Calculated properties

Task: estimate the r²SCAN result for Ni3Si [Pm-3m].
Answer: mean atomic volume 10.4 Å3/atom

Task: estimate the PBE+D3(BJ) result for cubic ZnS.
Answer: mean atomic volume 19.4 Å3/atom
In experiments on it, the volume is 20.51 Å³/atom (diffraction).

Q: What does PBE give for OsSi [Pm-3m]?
A: The mean atomic volume is 12.9 Å3/atom.
Experimentally, OsSi (P213) has a volume of 13.22 Å³/atom (diffraction).

Task: estimate the PBEsol result for ordered Cd0.5Zn0.5Se [P-4m2, tetragonal].
Answer: mean atomic volume 25.2 Å3/atom

Q: What does PET-OMAD-S (machine-learned potential) give for antifluorite Li2Se (+1.6% uniaxial strain parallel to [001])?
A: The mean atomic volume is 17.7 Å3/atom.
Experimentally, unstrained Li2Se (Fm-3m) has a volume of 18.05 Å³/atom (diffraction).

Task: estimate the r2SCAN+D3(BJ) result for AlGaInP3 [P3m1, trigonal] (+2.4% uniaxial strain parallel to [0001]).
Answer: mean atomic volume 22.2 Å3/atom

Task: estimate the LDA result for Cr3Si-type AlMo3.
Answer: mean atomic volume 14.7 Å3/atom

Task: estimate the EAM (force field) result for Ag [Fm-3m, cubic] (under biaxial strain of -2% in the (001) plane).
Answer: mean atomic volume 16.9 Å3/atom
When unstrained Ag (Fm-3m) is measured, the volume is 16.87 Å³/atom (diffraction).

Q: What does PBEsol give for AlGaNAs [P3m1, trigonal]?
A: The mean atomic volume is 16.4 Å3/atom.

Task: estimate the SCAN result for ordered Mg2Sn0.5Ge0.5 [P4/mmm, tetragonal].
Answer: mean atomic volume 23.5 Å3/atom

Q: What does PBEsol give for ordered AlP0.5As0.5 [P-4m2, tetragonal]?
A: The mean atomic volume is 21.7 Å3/atom.

Task: estimate the PBE result for A15 SnTa3.
Answer: mean atomic volume 18.8 Å3/atom
In the lab, SnTa3 (Pm-3n) shows a volume of 18.36 Å³/atom (diffraction).